{"compound": "EuCl3", "space_group": "P63/m", "method": "DFT (PBEsol)", "mean atomic volume [A^3/atom]": 24.2}
{"compound": "KInP2S7", "space_group": "C2", "method": "HSE06 hybrid DFT", "mean atomic volume [A^3/atom]": 26.5, "experiment": "volume 24.74 Å³/atom (diffraction)"}
{"compound": "As1 P1 Sr2 Zn1", "space_group": "Cmc21", "system": "4 GPa", "method": "DFT (PBEsol)", "mean atomic volume [A^3/atom]": 23.7}
{"compound": "Ar (argon)", "space_group": "Fm-3m", "system": "4.5 GPa", "method": "PET-OMat-S+D3(BJ) (machine-learned potential)", "mean atomic volume [A^3/atom]": 29.4}
{"compound": "Mn1 Pt1 S2", "space_group": "R-3m", "system": "NSP calculation", "method": "DFT (PBEsol)", "mean atomic volume [A^3/atom]": 14.4}
{"compound": "Br4 Cl2 K2 Nb1", "space_group": "C2/m", "method": "MACE-MPA-0 (machine-learned potential)", "mean atomic volume [A^3/atom]": 33.2}
{"compound": "Ag1 Cu5 P1", "space_group": "P4/mmm", "system": "under biaxial strain of -1.2% in the (100) plane", "method": "vdW-DF2", "mean atomic volume [A^3/atom]": 15.1}
{"compound": "magnesium aluminate spinel", "space_group": "Fd-3m", "system": "-1.5% [111] uniaxial strain", "method": "DFT (PBEsol)", "mean atomic volume [A^3/atom]": 9.4, "experiment": "unstrained MgAl2O4 (Fd-3m): volume 9.42 Å³/atom (diffraction)"}